compound; symmetry; case; observed; method; result
HfW2TiSi4; Pm; +1% biaxial strain in the (001) plane; -; DFT (LDA); near-Fermi-level density of states (DOS, window half-width ≈ 0.2 eV) 0.325 states/eV per atom
cubic NbN; Fm-3m; -; shear modulus = 165 GPa (Voigt average of elastic constants measured by neutron scattering), Young's modulus = 360 GPa (cubic, 298 K), C11 = 608 GPa (295 K, neutron scattering), C12 = 134 GPa (295 K, neutron scattering); DFT (PBEsol); "near-Fermi-level density of states (DOS, window half-width ≈ 0.2 eV) 0.439 states/eV per atom; average vF 8.746 10⁵ m/s; shear modulus (VRH average) 147.8 GPa; E_Hill 387.1 GPa; elastic stiffness constant C11 746.8 GPa; elastic stiffness constant C12 133.5 GPa"
W3GeV5; Fmm2; -; -; DFT (PBEsol); near-Fermi-level density of states (DOS, window half-width ≈ 0.2 eV) 1.042 states/eV per atom
orthorhombic PtInPb; Imma; same cell size and shape as PtCdPb; -; SCAN; near-Fermi-level density of states (DOS, window half-width ≈ 0.2 eV) 0.259 states/eV per atom
trigonal W2N; P-31m; (0001) biaxial strain, ε = -2%; -; DFT (PBEsol); near-Fermi-level density of states (DOS, window half-width ≈ 0.2 eV) 0.679 states/eV per atom
orthorhombic Cu6SnSb; Pmm2; under uniaxial strain of +3% in the [001] direction, other dimensions fixed; -; DFT (r2SCAN); near-Fermi-level density of states (DOS, window half-width ≈ 0.2 eV) 0.219 states/eV per atom
cubic LaAl2; Fd-3m; same cell size and shape as ScAl2; -; DFT (r2SCAN); near-Fermi-level density of states (DOS, window half-width ≈ 0.2 eV) 0.509 states/eV per atom
rhombohedral Au4InAg; R3; -; -; DFT (LDA); near-Fermi-level density of states (DOS, window half-width ≈ 0.2 eV) 0.305 states/eV per atom